We ran SevenNet-l3i5 (machine-learned potential) on MoCo2Al3 (P4/mmm) and found that its mean atomic volume is 12.8 Å^3/atom.
When Fe3AlSiGe (No. 51) (2 + 2 superlattice) is calculated with PET-OMat-S (machine-learned potential), the mean atomic volume is 11.4 Å^3/atom.
When PrTiGe (No. 129) is calculated with PET-OMat-S (machine-learned potential), the mean atomic volume is 23.0 Å^3/atom. Experimentally, PrTiGe (P4/nmm) has a volume of 22.24 Å³/atom (diffraction).
When TiVB2 (C2/m) (2 + 2 superlattice) is calculated with DFT (r2SCAN), the mean atomic volume is 9.8 Å^3/atom.
When Ta3Fe (No. 63) is calculated with DFT (r2SCAN), the mean atomic volume is 16.0 Å^3/atom.
We ran DFT-PBEsol on MgYCuAsP (No. 156) (2 + 2 superlattice) and found that its mean atomic volume is 19.2 Å^3/atom.
We ran SevenNet-l3i5 (machine-learned potential) on Sc3BiSeS (No. 47) (1 + 1 superlattice) and found that its mean atomic volume is 21.7 Å^3/atom.
We ran PET-MAD-S 1.6 (machine-learned potential) on Sc3CuPt (No. 10) (1 + 1 superlattice) and found that its mean atomic volume is 20.0 Å^3/atom.
We ran DFT (r2SCAN) on Y2Ni2Au (No. 65) and found that its mean atomic volume is 19.0 Å^3/atom.
We ran DFT-PBEsol on Cu2CdGeSe2S2 (P-42m) (2 + 2 superlattice) and found that its mean atomic volume is 21.0 Å^3/atom.
We ran Stillinger-Weber (force field) on CdZn5Se3S3 (R3) (2 + 2 superlattice) and found that its mean atomic volume is 22.1 Å^3/atom.
When BaSrNi2S6 (P-6m2) (1 + 1 superlattice) is calculated with DFT-PBEsol, the mean atomic volume is 19.8 Å^3/atom.
We ran DFT-PBEsol on CdTiAlGa (No. 47) (1 + 1 superlattice) and found that its mean atomic volume is 16.4 Å^3/atom.
We ran DFT-PBEsol on Hf3Nb3Si2 (No. 148) (2 + 2 superlattice) and found that its mean atomic volume is 17.6 Å^3/atom.
When Cu3AsSe4 (P-43m) is calculated with MACE-MPA-0 (machine-learned potential), the mean atomic volume is 22.3 Å^3/atom.
When rutile GeO2 (No. 136) is calculated with DFT-PBEsol, the mean atomic volume is 9.5 Å^3/atom. As measured, it has a volume of 9.26 Å³/atom (diffraction).
We ran DFT (r2SCAN) on MgAlGaSe4 (No. 16) (1 + 1 superlattice) and found that its mean atomic volume is 25.3 Å^3/atom.
When rock salt ZrC is calculated with PET-OMAD-S (machine-learned potential), the mean atomic volume is 12.7 Å^3/atom. In experiments on it, the volume is 12.98 Å³/atom (298 K, diffraction).
When Sc2AuTl (P4/mmm) is calculated with SevenNet-l3i5 (machine-learned potential), the mean atomic volume is 22.0 Å^3/atom.
When MoWSiGe3 (Cm) (2 + 2 superlattice) is calculated with DFT-PBEsol, the mean atomic volume is 14.5 Å^3/atom.
We ran SCAN on cubic CaSiO3 perovskite and found that its mean atomic volume is 9.1 Å^3/atom. In the lab, CaSiO3 (P-1) shows a volume of 13.23 Å³/atom (diffraction).
When MgZr2In (P4/mmm) is calculated with HISS, the mean atomic volume is 21.8 Å^3/atom.
When Ba2Sr2AgAuO4F2 (C2/m) (4 + 4 superlattice) is calculated with hybrid DFT (HSE06), the mean atomic volume is 21.2 Å^3/atom.
When Pb2Mg2Sn2Te3Se3 (No. 6) (1 + 1 superlattice) is calculated with PET-OMat-S (machine-learned potential), the mean atomic volume is 29.9 Å^3/atom.